Cu2 Se1 Te1 (space group Pmm2), substitutional In impurity at the Cu site (8-fold site), 1 out of 16; r²SCAN (remark: doubtful: it includes the strain energy of another functional's geometry); substitutional energy -0.71 eV
InGaAl4N6 (space group Cm); PET-OMat-S (machine-learned potential); incompressibility 173 GPa
CdMg2ZnS2Se2 (space group Cmm2); PBE+D3(BJ); calculated electronic band gap 1.94 eV
Ge2 Mg1 O6 Zn1 (space group R3); GGA-PBEsol; hole effective mass (harmonic mean over directions) 2.192 m₀; Voigt–Reuss–Hill shear modulus 80.62 GPa; VRH Young's modulus 210.0 GPa; elastic modulus C11 353.9 GPa; elastic modulus C12 147.0 GPa; elastic modulus C13 88.22 GPa
chalcopyrite-type ZnGeP₂(110), 5.8 Å thick; PBE0@PBE; conduction band minimum below the vacuum level 4.78 eV [expt.: ZnGeP2 (I-42d): electron affinity 3.58 eV]
LuTaO4 (space group P2/c), Sc substituting for Lu, 1 in 4; GGA-PBE (remark: doubtful: this method may have relaxed the cell to another structure than the given one); unit-cell parameter a 4.959 Å; b-axis length 5.772 Å; lattice constant c 5.227 Å; doped-site bond distance d_avg, averaged over the 6 nearest neighbours 2.160 Å; relative variation of the volume per atom -0.974 %
Ag1 Au1 Mg6 (space group P4/mmm), neutral Au vacancy, 32-atom supercell, referenced to the pure elements; DFT-LDA (remark: doubtful: it includes the strain energy of another functional's geometry); defect formation enthalpy ΔHf 2.14 eV
Li1 Pd2 Tl1 (space group I4/mmm), substitutional Cd impurity at the Tl site, 1 out of 8; GGA-PBE; electronic density of states near the Fermi level (within about 0.4 eV) 0.275 states/eV per atom
beta-Ta₂N; rSCAN; electronic density of states near the Fermi level (within about 0.4 eV) 0.345 states/eV per atom
Cu1 O1(101) (space group P4₂/mmc), 7.7 Å thick; GGA-PBE; electronic density of states near the Fermi level (within about 0.2 eV) 0.712 states/eV per atom
PdPtCu6 (space group Fm-3m); GGA-PBE; atomic volume 12.9 Å3/atom
Al2 C1 S1 (space group R3m), neutral S vacancy, -2% biaxial strain in the (0001) plane of the ordered structure, 28-atom supercell, referenced to the pure elements; r²SCAN (remark: doubtful: it includes the strain energy of another functional's geometry); defect formation enthalpy ΔHf 3.39 eV
Mg2CeLa (space group Fm-3m); GGA-PBEsol; total magnetic moment per atom 0.23 μ_B/atom
B2 In1 N3 (space group P3m1), substitutional Zn impurity at the In site (site 2 of 2), 1 out of 8; GGA-PBEsol; unit-cell parameter a 2.818 Å; lattice constant c 14.77 Å; doped-site bond distance d_avg, averaged over the 4 nearest neighbours 1.961 Å; relative variation of the volume per atom -2.207 %
Ce2 S6 Zr1 (space group P-3m1), substitutional Y impurity at the Ce site, 1 out of 8; GGA-PBEsol; unit-cell parameter a 4.609 Å; lattice constant c 10.48 Å; doped-site bond distance d_avg, averaged over the 8 nearest neighbours 2.820 Å; relative variation of the volume per atom -0.279 %
As2 In3 Sb1(11-20) (space group P3m1), 6.6 Å thick; GGA-PBEsol; surface energy per unit area 0.50 J/m²
Ca1 Hf2 O6 Sr1 (space group I-42m); PBE0@PBE; calculated electronic band gap 6.71 eV
F3 Y1 (space group Pnma), substitutional Ti impurity at the Y site, with 12.5% titanium; BLYP; total magnetic moment per cell 1 μ_B; maximum local spin moment 0.920 μ_B
N2 Ta1 W1(11-20) (space group P3m1), 9.1 Å thick; DFT-LDA; workfunction 4.28 eV
zinc-blende GaSb; PET-MAD-S 1.6 (machine-learned potential); incompressibility 49 GPa [expt.: bulk modulus 56.35 GPa (cubic, 298 K)]
K2PbO3 (space group Cmcm); GGA-PBEsol; atomic volume 18.6 Å3/atom [expt.: K2PbO3 (P63/mcm): volume 15.87 Å³/atom (diffraction)]
Nb1 S4 Ti1 (space group P-6m2), neutral Ti vacancy, periodic cell with 24 atoms; r2SCAN+D3(BJ) (remark: doubtful: the cells may differ in a second way, such as a distortion that only some of them made, so their differences needn't come from the stated change); maximum change in position of a host atom 0.447 Å
La4 O4 S1 Te3 (space group Cm); GGA-PBE; atomic volume 22.9 Å3/atom
InAlS3 (space group P63/mmc); r²SCAN; unit-cell parameter a 3.939 Å; lattice constant c 15.34 Å